DFT results

## cadmium magnesium telluride CdMg3Te4 in Pmm2, no. 25
DFT-HSE06 results
calculated direct gap E_g,dir: 2.719 eV
orientationally averaged effective hole mass (harmonic average): 0.386 mₑ
Hill shear modulus: 13.77 GPa
isotropic Young's modulus in the Voigt–Reuss–Hill (VRH) scheme: 36.81 GPa
ν_VRH: 0.337
longitudinal wave velocity of the polycrystalline aggregate: 3.637 km/s
expt.: CdMg3Te4 (alloy, F-43m): band gap 2.8 eV (film)

## CaB2HfO6 in R-3c, no. 167
DFT-r2SCAN results
orientationally averaged effective hole mass (harmonic average): 2.118 mₑ

## Ga5AlAs4Bi2 in P3m1, no. 156
PET-OMAD-S (machine-learned potential) results
min. optical phonon freq. at Γ (imag. as negative): 19.23 1/cm

## Ba2CaZn3O3S3 in R3, no. 146
DFT-PBEsol results
compression modulus: 65 GPa

## K2AuBr4 in P4/mmm
DFT-r2SCAN results
lattice parameter a: 7.491 Å
c lattice constant: 4.274 Å
density: 4.118 g cm⁻³
average nearest-neighbor distance ⟨d_NN⟩: 2.814 Å
mean nearest-neighbour distance of Br: 2.578 Å

## NiAs-type MgTe in P63/mmc, +1.5% biaxial strain in the (11-20) plane
HISS+SOC results
calculated band gap: 1.54 eV
expt.: unstrained MgTe (phase not stated): band gap 3.6 eV

## cobalt vanadium sulfide CoV2S6 in C2/m, no. 12
rVV10+SOC results
magnetic moment per atom: 0.11 μ_B/atom

## Mo-Rh-Cu compound Mo3Rh2Cu3 in P-4m2, no. 115
WC results
volume per atom: 13.6 Å³/atom